Calculated properties

Within PW91, nitrogen replacing sulfur (6-fold site) in monoclinic Rb₂GeS₃ in C2/m, #12 (N doping level: 16.7%) is found to have a calculated largest spacing between adjacent energy levels near the Fermi level of 1.201 eV and a calculated electronic gap between occupied and empty levels of 0.437 eV.

Within PET-OMat-S (machine-learned potential), the (110) surface of RuNi2Si6 in Immm (9.5 Å film) is found to have a surface energy γ of 1.19 J m⁻².

The (112̄0) face of wurtzite ZnSe (6.1 Å thin film) was studied in HSE06@PBE, where its calculated Eg^dir equals 3.163 eV. In the lab, bulk ZnSe (wurtzite, P63mc) shows a band gap of 2.8 eV (0 K, direct).

The (112̄0) face of trigonal Ag₂PdSn in P3m1, #156 (7.7 Å thin film) was studied in r²SCAN (remark: doubtful), where its electronic density of states near the Fermi level (within about 0.2 eV) equals 0.300 states/eV per atom.

The (112̄0) face of rhombohedral NaBiS₂ in R3̄m, #166 (4.0 Å thin film) was studied in PBE+D3(BJ), where its calculated band gap equals 2.33 eV. When NaBiS2 (alloy, Fm-3m) is measured, the band gap is 1.4 eV (nanostructure, optical absorption).

The (001) face of tetragonal ZnS in P4₂/mnm, #136 (7.6 Å thin film) was studied in HSE06@PBE, where its calculated band gap equals 3.76 eV. In the lab, bulk ZnS (phase not stated) shows a band gap of 3.54 eV (300 K, direct).

Cd4SeS3 in P-43m was studied in MACE-MPA-0 (machine-learned potential), where its heat of formation equals -0.64 eV/atom.

Within GGA-PBE, rhombohedral Ge in R3̄m, #166 (at a (111) biaxial strain of +1.6%) is found to have a calculated electronic gap between occupied and empty levels of 0.000 eV.